compound, space group, case, functional, remark, result, experimental value
ordered Sn₀.₂₅Ge₀.₂₅Si₀.₅O₂, P3, (0001)-plane biaxial strain: +2.4%, HSE06@PBE, -, computed minimum direct band gap 5.366 eV, -
Al1 Cu2 O4 Sc1, P3̄m1, -, SevenNet-l3i5+D3(BJ) (machine-learned potential), -, elastic stiffness c44 21.93 GPa, -
Al2 La1 O6 Y1, Imm2, "+1.8% shear, axes [001] and [100]", PBEsol, -, computed band gap 4.12 eV, -
wurtzite magnesia, -, -, rigid-ion Morse (force field), -, elastic stiffness c44 40.77 GPa; Poisson's ratio (Voigt–Reuss–Hill average) 0.388; longitudinal wave velocity of the polycrystalline aggregate 7.413 km s⁻¹; transverse wave speed c_T in a polycrystalline solid 3.177 km s⁻¹; Debye temperature (elastic) 466.2 K, "MgO (Fm-3m): Poisson's ratio = 0.183 (300 K, isotropic average from single-crystal constants); MgO (periclase, Fm-3m): longitudinal speed of sound = 9.661 km/s (polycrystal, 298 K, ultrasonic interferometry), transverse speed of sound = 5.997 km/s (polycrystal, 298 K, ultrasonic interferometry), Debye temperature = 936 K (from elastic constants, from room-temperature mean sound velocity)"
Se, P3121, -, PBE+D3(BJ), -, bulk elastic modulus 28 GPa, "bulk modulus = 9.1 GPa (hexagonal, 298 K)"
Bi1 Hf1 K1 O6 Sr1, P4/nmm, -, LAK, doubtful, density of states within about 0.4 eV of the Fermi energy 0.059 states/eV per atom, -
InS, -, sheet, HSE06@PBE, -, valence band maximum below the vacuum level 6.91 eV, -
RbH₂PO₄ (RDP), I4̄2d, -, PBE+D3(BJ), doubtful: it includes the strain energy of another functional's geometry, energy relative to the P21/c phase -2.56 meV/atom, -
L12 LuGa₃, -, +1.5% strain applied along the [111] axis, PET-OMat-S (machine-learned potential), -, lowest zone-centre optic mode frequency (negative when imaginary) 80.89 cm^-1, -
C1 In2 N1 Zr4, P3̄m1, -, PET-OMat-S (machine-learned potential), -, volume 18.1 Å³/atom, -
Al1 Ga1 In1 P3, Imm2, (001)-plane biaxial strain: +1.5%, PBE, -, distance from aluminum to the furthest atom in its first coordination sphere 2.413 Å; strain perpendicular to the (001) plane -1.459 %, -
Cu1 In3 Sn2, Immm, using the Ag₃CuSn₂ cell parameters, r2SCAN, -, density of states within about 0.2 eV of the Fermi energy 0.373 states/eV per atom, -
SrMnO3, Pm-3m, -, r2SCAN, not the ground state; doubtful, density of states within about 0.2 eV of the Fermi energy 0.062 states/eV per atom; spin polarization near E_F -14.86 %, -
Au1 Mg3, P6₃/mmc, (0001)-plane biaxial strain: -0.8%, SevenNet-l3i5 (machine-learned potential), -, volume 20.3 Å³/atom, unstrained Au1 Mg3 (P63/mmc): volume = 19.72 Å³/atom (diffraction)
Al8 La1 Mn4, I4/mmm, (001)-plane biaxial strain: -1.5%, MACE-MPA-0 (machine-learned potential), -, strain-induced change in total energy 5.227 meV/atom; mean in-plane stress σ_∥ (positive = tensile) -3.653 GPa, -
YPtBi (yttrium platinum bismuthide), F4̄3m, +0.8% strain applied along the [001] axis, PBEsol, -, strain-induced change in total energy 0.543 meV/atom; stress along the uniaxial loading direction (positive for tension) 0.914 GPa, -
YP (yttrium monophosphide), Fm3̄m, -, PBEsol, -, bulk elastic modulus 92 GPa, -
2H-YCuO₂, -, at a pressure of 6 GPa, LDA, doubtful, harmonic mean of the directional hole effective masses 1.787 m_e, -
Cd1 Ge1 La2 O6, P4/mmm, -, PBEsol, doubtful, density of states within about 0.2 eV of the Fermi energy 0.083 states/eV per atom, -
Mo3 S8 Ta1, P6̄m2, -, GFN1-xTB (tight binding), doubtful: it relaxed to a cell whose proportions differ from the given one's by over 8%, density of states within about 0.4 eV of the Fermi energy 0.218 states/eV per atom; Voigt–Reuss–Hill shear modulus 23.66 GPa; polycrystalline Young's modulus (Hill) 62.14 GPa; elastic stiffness c11 149.5 GPa; elastic stiffness c12 46.33 GPa; elastic stiffness c13 12.65 GPa, -
CdI2-type hafnium disulphide, -, +1% strain applied along the [11̄00] axis, PBE+D3(BJ), without LO-TO splitting, maximum zone-center phonon frequency (no LO-TO splitting) 329 cm^-1, unstrained HfS2 (P-3m1): highest zone-centre phonon = 338 cm⁻¹ (Raman at room temperature)
Hf3Si3N8, R3, +1.5% uniaxial strain along [0001], PBE, -, a-axis length 9.210 Å; cell parameter along the c axis 6.814 Å; calculated density 7.283 g cm⁻³; mean nearest-neighbour distance 1.812 Å; shortest center-to-vertex distance in the Hf coordination polyhedron 1.970 Å; distance from hafnium to the furthest atom in its first coordination sphere 2.244 Å, -
W3MoS8, P-6m2, at 4 GPa, PBE+D3(BJ), -, volume 16.4 Å³/atom, -
Mg3Al2S6, R3, -, SevenNet-l3i5 (machine-learned potential), -, bulk elastic modulus 38 GPa, -
Na, Im-3m, -, PET-MAD-S 1.6 (machine-learned potential), -, volume 37.6 Å³/atom, "volume = 37.98 Å³/atom (78 K, diffraction)"
ZrHf4N5, R-3m, -, MACE-MPA-0 (machine-learned potential), -, volume 11.8 Å³/atom, -
As1 Au1 Li2 Te4, P4̄2m, -, PBEsol, -, lowest zone-centre optic mode frequency (negative when imaginary) 22.48 cm^-1, -
ordered Sc₀.₆Ga₀.₄N, I4/mmm, -, vdW-DF2, -, volume 11.7 Å³/atom, -
B2 Fe2 Y1, I4/mmm, (100)-plane biaxial strain: -3%, LDA, -, computed band gap 0.00 eV, -
eta-AuSn₄, Ccce, -, PBEsol, doubtful: it includes the strain energy of another functional's geometry, formation energy -0.11 eV atom⁻¹, AuSn4 (Aea2): formation enthalpy = -39.5 kJ/mol (solution calorimetry)
In1 Pd2 Sr2, C2/c, (100)-plane biaxial strain: +3%, r2SCAN, -, computed band gap 0.00 eV, -
RuPtO4, Cmmm, -, SevenNet-l3i5 (machine-learned potential), -, volume 11.2 Å³/atom, -